First-principles data

Crystal, Symmetry, Theory, Result, experiment
Ba2ZnP2, Ibam, r2SCAN+rVV10, absolute value of eQV_zz/h at the zinc nucleus 0.100 MHz; frequency of the uppermost Zn NQR line 0.029 MHz; EFG tensor eigenvalue Vzz for P -3.34 ×10²¹ V/m²; ηQ(P) 0.23, -
hexagonal WO3, P6/mmm, GW (G0W0 from r2SCAN), calculated Eg (direct) 2.38 eV; quasi-particle pole strength at the valence band top 0.70; quasiparticle weight at the conduction band minimum 0.78; calculated energy gap including spin-orbit interaction 1.51 eV; calculated Eg^dir (with SOC) 2.36 eV, "WO3 (P21/c): smallest direct gap 3.5 eV (direct optical gap, photoelectrochemical); WO3 (P6/mmm): band gap 2.81 eV (nanostructure, UV-vis diffuse reflectance)"
HgGaCl, P-1, r2SCAN+rVV10, calculated energy gap 0.00 eV, -
TaMn4Ir, F-43m, r2SCAN meta-GGA, EFG tensor eigenvalue Vzz for Ta -0.94 ×10²¹ V/m²; ηQ(Ta) 0.00; absolute value of eQV_zz/h at the tantalum nucleus 72.0 MHz; frequency of the uppermost Ta NQR line 15.4 MHz; EFG tensor eigenvalue Vzz for Mn 1.27 ×10²¹ V/m²; ηQ(Mn) 0.60, -
LaAg2In2, I4/mmm, r2SCAN meta-GGA, shear modulus 22.8 GPa; E 61.7 GPa; ν 0.35; mass density 7.94 g/cm³; hydrostatic bulk modulus 70.1 GPa; A^U 0.65, -
Tl3PaS4, Cmmm, r2SCAN+rVV10, hole effective mass along [001] 0.41 m_0; mh* along a 0.42 m_0; hole effective mass along the b axis 3.1 m_0, -
La2Pd4Pt2Si, I4/mmm, r2SCAN meta-GGA, "optical dielectric constant (real part, 633 nm) -0.72; Im(ε) at 633 nm 16", -
SrGdAgTe3, Cmcm, r2SCAN+rVV10, Ag 4d PDOS per atom integrated over occupied states 9.9; Ag 4d-band center vs. VBM (occupied states) -4.41 eV; Gd 5d PDOS per atom integrated over occupied states 1.9; Gd 4f PDOS per atom integrated over occupied states 7.1; Gd 4f-band center vs. VBM (occupied states) -5.50 eV; Te 5s PDOS per atom integrated over occupied states 1.8, -
BaFeO3, Cmcm, r2SCAN+U, magnetic moment 0.00 μB per atom, "BaFeO3 (cubic perovskite, Pm-3m): saturation moment per atom 0.7 μB (powder, in a saturating field, magnetisation)"
Ge2SiAs3, C2/m, r2SCAN+rVV10, shear modulus 24.0 GPa; E 58.1 GPa; ν 0.21; mass density 4.71 g/cm³; hydrostatic bulk modulus 22.6 GPa; A^U 4.3, -
Ca2Ni3IrGa4, P-4m2, r2SCAN meta-GGA, "optical dielectric constant (real part, 633 nm) -11; Im(ε) at 633 nm 17", -
Pd2Pt3B2, C2/m, r2SCAN meta-GGA, CIE 1976 lightness 78; CIELAB red-green coordinate a* 1; b* coordinate in CIELAB colour space 5; chroma in the CIE L*a*b* colour space 5, -
Bi3AlSb2O11, Pc, r2SCAN + SOC, VB spin splitting 0.00 meV; conduction band spin-splitting energy 52 meV; conduction band spin splitting parameter αc 0.33 eV Å, -
MgNiFe4O8, C2/m, r2SCAN+U, me* 2.50 m_0, -
KLiTiO3, Cmcm, r2SCAN meta-GGA, electron effective mass along c 1.2 m_0; electron effective mass along the a axis 2.0 m_0; me*[010] 20 m_0, -
double perovskite La2MnCrO6, -, HSE06 hybrid DFT, calculated energy gap 2.05 eV, -
AgScSnSe3, Pnma, r2SCAN+rVV10, valence-band separation Ev1 − Ev2 0.00 eV, -
Sr2CuO2ICl, I4mm, r2SCAN+rVV10, magnitude of the Cu spin magnetic moment with spin-orbit coupling 0.50 μB, -
Rb4Ce3PrS8, R-3m, r2SCAN+rVV10, energy above the ground-state hull 0.0 meV/atom; mass density 4.06 g/cm³; net magnetic moment excluding Pr 4f moments 1 μB per formula unit, -
SrBi15Ti12O48, P1, HSE06 hybrid DFT, maximum absolute local magnetic moment on O (atomic-sphere integration) 0.21 μB, -
Ag3BSe4, Pmn21, r2SCAN meta-GGA, closest B–Se contact distance 2.05 angstrom; closest Ag–Se contact distance 2.57 angstrom, -
LiAlTe2, I-42d, r2SCAN+rVV10, linear pressure coefficient of Eg -71.7 meV/GPa; calculated change in band gap per unit volumetric strain 2.28 eV; calculated volume deformation potential of the minimum direct band gap 2.28 eV; hydrostatic bulk modulus 31.8 GPa, -
Na2TaVSe4, P-6m2, r2SCAN meta-GGA, Bader partial charge averaged over Na sites 0.84 e; Bader partial charge averaged over Ta sites 1.47 e; Bader partial charge averaged over V sites 1.35 e; Bader partial charge averaged over Se sites -1.12 e, -
Pt2Zn3, C2/m, r2SCAN meta-GGA, Im ε_inter at ħω = 0.5 eV 31; Im ε_inter at ħω = 0.75 eV 22; Im ε_inter at ħω = 1 eV 22; Im ε_inter at ħω = 1.25 eV 17; Im ε_inter at ħω = 1.5 eV 13; Im ε_inter at ħω = 2 eV 13, -